When PbTaNbV2O11 (R3m, No. 160) (-1% biaxial strain in the (0001) plane) is calculated with PET-MAD-S 1.6 (machine-learned potential), the volume is 15 Å³ per atom.

When C18H8N4Te2 (C2/m, No. 12) (-2% biaxial strain in the (001) plane) is calculated with rVV10, the volume is 11 Å³ per atom.

When Nb4HgC2As (P-6m2) is calculated with PBEsol, the volume is 15 Å³ per atom.

We ran GFN1-xTB (tight binding) on Pd8Cu (I4/mmm) and found that its volume is 15 Å³ per atom.

When CH3Cl3Sn (Pnma, No. 62) is calculated with rVV10, the volume is 19 Å³ per atom. Measurements on it find a volume of 20.38 Å³/atom (293 K, diffraction).

When In2Zn2O5 (P-3m1) is calculated with rev-vdW-DF2, the volume is 12 Å³ per atom.

We ran r2SCAN+D3(BJ) on HfTa2S2Se4 (P3m1, No. 156) (+1.5% biaxial strain in the (0001) plane) and found that its volume is 23 Å³ per atom.

We ran HSE06 on TaMo6Cr (Cmmm, No. 65) and found that its volume is 15 Å³ per atom.